DFT results

Formula & Symmetry & System & Functional & Remark & Ionisation energy [eV] & observed \\
\hline
(11$\bar{2}$0)-oriented wurtzite zinc sulfide surface & P6$_3$mc, hexagonal & 3.8 Å thick film & DFT-PBEsol & - & 6.37 & ZnS (phase not stated): ionisation energy 7.6 eV \\
MgSnO$_3$ (magnesium metastannate) & - & (0001) surface slab, thickness ≈ 10 Å, Ca substituted for the outermost Mg & HSEsol & - & 4.80 & - \\
MgZn4S5 & R3m & (11-20) surface, 5.8 Å film & DFT-r2SCAN & - & 6.34 & - \\
ordered SnS$_{1.5}$Se$_{0.5}$ & Pm, monoclinic & free-standing 2D crystal, 3 monolayers & PBE+D3(BJ) & doubtful & 5.98 & - \\
InSb3Te6 & - & sheet & PBE+D4 & doubtful & 4.83 & - \\
Al2PAs & R3m & (11-20) surface, 7.9 Å film & HSE06+D3(BJ) & - & 6.01 & - \\
HfSiO$_4$ (hafnium silicate) & Cmmm, orthorhombic & (010) surface plane, 9.8 Å thick film & HSE06@PBE & - & 8.12 & - \\
(10$\bar{1}$0)-oriented TiSiC$_2$ surface & P6$_3$mc, hexagonal & 13.8 Å thick film & DFT-PBE & - & 3.31 & - \\
(11-20) sodium bismuth fluoride surface & No. 166 & 8.2 Å thick layer & PBEsol+D3(BJ) & - & 6.38 & - \\
BiSbSe2Te & R3m & sheet, 1 layer & PBE+D3(BJ) & - & 5.56 & - \\
MgTiO$_3$ (magnesium titanate) & - & As$_{O}$ in a sheet, 1 out of 18 & WC & doubtful & 4.00 & - \\
chalcostibite CuSbS2 & Pnma & (010) surface, 9.6 Å film & DFT-PBE & - & 5.03 & CuSbS2 (Pnma): ionisation energy 4.98 eV (surface cleaned in vacuo, no thermal treatment, Sb- and S-rich surface, XPS) \\
cadmoselite (cadmium selenide) & - & (10$\bar{1}$0) surface plane, 7.4 Å thick film & DFT-PBEsol & - & 5.69 & CdSe (P63mc): ionisation energy 6.62 eV (photoemission) \\
CaMoO$_4$ (calcium molybdate) & I4$_1$/a, tetragonal & (001) surface plane, 8.3 Å thick film & DFT-PBE & - & 7.13 & - \\
In$_3$Ga$_3$S$_2$Se$_4$ & Cm, monoclinic & free-standing 2D crystal, 2 monolayers & PBE+D3 & doubtful & 5.54 & - \\
Li2FCl & P3m1 & (11-20) surface, 10.7 Å film & DFT-r2SCAN & - & 7.64 & - \\
Bi$_5$Sb$_3$S$_6$Se$_6$ & - & free-standing 2D crystal & DFT-HSE06 & doubtful & 5.93 & - \\
GaSb (gallium antimonide) & - & (110) surface plane, 13.2 Å thick film & rev-vdW-DF2 & - & 4.58 & ionisation energy 4.76 eV (single crystal, (110) face, photoelectric threshold) \\
BiSb (bismuth antimonide) & R3m, rhombohedral & (11$\bar{2}$0) surface plane, 6.7 Å thick film & HSEsol & doubtful: the step to a band edge, which was taken from another method's bands, may not hold here & 4.79 & - \\
YN (yttrium nitride) & - & (001) surface slab, thickness ≈ 7 Å, Sc substituted for the outermost Y & HSE03 & - & 4.25 & - \\
InTeI & - & Sb$_{Te}$ in a sheet, dopant: Sb, 25% & DFT-r2SCAN & doubtful: the cell isn't fully relaxed & 5.80 & - \\
HfSeS & Cm & sheet, 2 layers & PW91 & doubtful & 6.09 & - \\
(11$\bar{2}$0)-oriented ordered Mg$_{0.5}$Zn$_{0.5}$O surface & P3m1, trigonal & 6.6 Å thick film & HSE06@PBE & - & 7.30 & - \\
GeS (germanium monosulfide) & - & Pb$_{Ge}$ in a sheet, 1 out of 16 & r2SCAN+rVV10 & doubtful & 5.32 & - \\